Computed values

## demicheleite-(I) (bismuth sulfoiodide) in Pnma
PBE0@PBE results
theoretical smallest valence-to-conduction band gap at the same k-point: 3.122 eV
measured: smallest direct gap = 1.63 eV (room-temperature photoluminescence peak)

## ScGaO3 in P63/mmc, uniaxial ε_[0001] = +2%, ε⊥ = 0
AM05 results
theoretical smallest valence-to-conduction band gap at the same k-point: 2.777 eV

## K2HgO2 in I4/mmm, uniaxial ε_[110] = +1%, ε⊥ = 0
PBE+SOC results
theoretical smallest valence-to-conduction band gap at the same k-point: 1.986 eV

## In7PAs6 in R3, +1.5% biaxial strain parallel to (11-20)
DFT-HSE06 results
theoretical smallest valence-to-conduction band gap at the same k-point: 0.379 eV

## GaYO3 in R-3c
DFT-PBE results
theoretical smallest valence-to-conduction band gap at the same k-point: 3.761 eV

## SrTiO3 (strontium titanate) in Amm2
DFT-HSE06 results
theoretical smallest valence-to-conduction band gap at the same k-point: 3.849 eV
measured: SrTiO3 (cubic perovskite, Pm-3m): smallest direct gap = 3.77 eV (single crystal, 300 K, spectroscopic ellipsometry)

## BiSb5Se3Te6, 2D sheet, +1.5% uniaxial strain along the shortest lattice vector
DFT-PBEsol results
theoretical smallest valence-to-conduction band gap at the same k-point: 0.840 eV

## Tl3BrI2 in P4/mmm
DFT (LDA) results
theoretical smallest valence-to-conduction band gap at the same k-point: 1.538 eV

## LiRhO2 in Fd-3m
DFT-PBE results
theoretical smallest valence-to-conduction band gap at the same k-point: 1.340 eV

## Ca2TeSe in P4/mmm
DFT-HSE06 results
theoretical smallest valence-to-conduction band gap at the same k-point: 2.368 eV

## MgH4O2Cl2 in C2/m, +2.25% shear, axes [001] and [010]
GW (G₀W₀@PBE) results
theoretical smallest valence-to-conduction band gap at the same k-point: 8.451 eV

## SnSSe, 2D sheet, under an in-plane biaxial strain of +1%
HSE06@PBE results
theoretical smallest valence-to-conduction band gap at the same k-point: 2.159 eV